First-principles data

Within PBEsol, cubic Li2IrGa (110) [F-43m] (slab thickness = 6.3 Å) is found to have an average nearest-neighbor distance of 2.494 angstrom, a slab thickness between the outermost nuclei of 5.352 angstrom and a min. internuclear distance of 2.425 angstrom.
A neutral missing Cl atom (VCl) in vacancy-ordered double perovskite cesium chlorostannate (36-site supercell) was studied in PBEsol, where its average outward movement of the atoms coordinating the defect site equals 0.031 angstrom and its maximum host-atom displacement equals 0.153 angstrom.
rhombohedral Cu4Al3 [R-3m] was studied in r²SCAN, where its mean density of states in a window of roughly ±0.4 eV centred on EF equals 0.299 states/eV per atom.
The (0001) surface of ilmenite CdSnO3 [R-3] (10.0 Å film) was studied in PBE (remark: doubtful: it includes the strain energy of another functional's geometry), where its surface energy σ equals 0.50 J/m².
rhombohedral KYS2 (11-20) [R-3m] (slab thickness = 8.1 Å) was studied in r²SCAN (remark: doubtful: it includes the strain energy of another functional's geometry), where its surface energy σ equals 0.74 J/m².
A neutral missing Hf atom (VHf) in rhombohedral Hf2CO [R-3m] (28-site supercell) was studied in PBEsol, where its mean density of states in a window of roughly ±0.4 eV centred on EF equals 0.247 states/eV per atom.
orthorhombic Cu2Zn [Cmcm] was studied in PET-MAD-S 1.6 (machine-learned potential), where its E_f equals -0.10 eV per atom.
A neutral Hf antisite on the Ni site (HfNi) in tetragonal HfNi4As2 [P4_2/mnm] (relative to the pure elements, supercell of 28 atoms) was studied in r²SCAN, where its E_f equals 0.27 eV.
Co6Pd [C2/m] was studied in MACE-MPA-0 (machine-learned potential) (remark: without LO-TO splitting), where its highest Γ-point phonon frequency equals 227 cm^-1.
orthorhombic elemental gallium [Cmce] was studied in PBE, where its volume per atom equals 20.5 Å³/atom. Experimentally, Ga (Cmce) has a volume of 19.47 Å³/atom (diffraction).
orthorhombic PdNiGe2 (100) [Pmn2_1] (slab thickness = 5.3 Å) was studied in PBE (remark: doubtful: it includes the strain energy of another functional's geometry), where its surface energy σ equals 1.18 J/m².
Within LDA, orthorhombic ZrTiSi4 [F222] (remark: doubtful: it includes the strain energy of another functional's geometry) is found to have an E_f of -0.59 eV per atom.
cubic elemental iron (110) [Fm-3m] (slab thickness = 3.6 Å) was studied in revPBE (remark: doubtful), where its mean density of states in a window of roughly ±0.2 eV centred on EF equals 2.264 states/eV per atom.
Within vdW-DF2, In2AlAsSb2 [P3m1] (remark: doubtful) is found to have a mean density of states in a window of roughly ±0.4 eV centred on EF of 0.056 states/eV per atom.
orthorhombic Ti2MoSi6 (001) [C222] (slab thickness = 6.5 Å) was studied in LDA (remark: doubtful: it includes the strain energy of another functional's geometry), where its surface energy σ equals 2.29 J/m².
An isolated sheet of monoclinic Fe2PAsSe6 [Cm] (2 monolayers) was studied in rev-vdW-DF2 (remark: doubtful), where its average nearest-neighbor distance equals 2.320 angstrom, its thickness t measured between outermost atomic centres equals 9.234 angstrom and its average interlayer distance d equals 6.144 angstrom.
orthorhombic Ba4SnPbO8 [Cmmm] was studied in r²SCAN+D3(BJ) (remark: doubtful), where its reciprocal of the direction-averaged inverse hole effective mass equals 1.846 m_e.
Within HSE06@PBE, α-quartz silicon(IV) oxide (0001) [P3_221] (slab thickness = 9.2 Å) is found to have a calculated bandgap energy of 5.51 eV. In experiments on bulk SiO2 (α-quartz, P3121), the band gap is 8.9 eV.
Within PBEsol, Cd replacing Al (CdAl) (site 2 of 2) in monoclinic ScGaAl2N4 [Pm] (1 out of 8) is found to have a length of lattice vector a of 5.086 angstrom, a lattice constant b of 3.259 angstrom, a c-axis lattice parameter of 5.716 angstrom, a mean distance between the dopant and its 4 nearest neighbours of 2.220 angstrom and a relative change in volume per atom of 2.392 %.
hexagonal Mn3Ir (10-10) [P6_3/mmc] (slab thickness = 8.9 Å) was studied in PBEsol (remark: doubtful), where its average nearest-neighbor distance equals 2.389 angstrom, its slab thickness between the outermost nuclei equals 7.259 angstrom and its min. internuclear distance equals 2.327 angstrom.
Within LDA, beta-quartz germanium(IV) oxide is found to have a volume per atom of 16.1 Å³/atom. Measurements on GeO2 (P42/mnm) find a volume of 9.26 Å³/atom (diffraction).
Within LAK, orthorhombic TlTaS3 (010) [Pnma] (slab thickness = 5.3 Å) is found to have an ionisation energy of 6.59 eV.
Y replacing Hf (YHf) in orthorhombic HfZrC [Pmn2_1] (1 out of 8) was studied in r²SCAN, where its ΔE_sub equals 1.10 eV.
Within LDA, the (110) surface of NbP [I41md] (5.9 Å film) (remark: doubtful: it includes the strain energy of another functional's geometry) is found to have a surface energy σ of 2.63 J/m².